Simulation summary

Crystal & Space group & Case & Method & Volume [Å³/atom] & experiment \\
\hline
rock salt ScN & Fm-3m & - & DFT (PBE) & 11.5 & volume 10.94 Å³/atom (diffraction) \\
wurtzite CdTe & P63mc & - & DFT (PBEsol) & 34.4 & CdTe (F-43m): volume 34.01 Å³/atom (diffraction) \\
tetragonal ordered Ge0.5Si0.5C & P-4m2 & - & DFT (PBEsol) & 11.1 & - \\
trigonal AuGaPAs & P3m1 & - & PW91 & 22.9 & - \\
rutile OsO2 & - & - & DFT (PBE) & 10.8 & volume 10.75 Å³/atom (diffraction) \\
zinc blende CdS & - & ε_[111] = +1.2%, uniaxial & Stillinger-Weber (force field) & 25.0 & unstrained CdS (F-43m): volume 24.81 Å³/atom (diffraction) \\
B2 RuAl & Pm-3m & - & DFT (r2SCAN) & 13.4 & volume 13.39 Å³/atom (diffraction) \\
rock salt LaTe & Fm-3m & - & DFT-LDA & 31.9 & volume 33.11 Å³/atom (diffraction) \\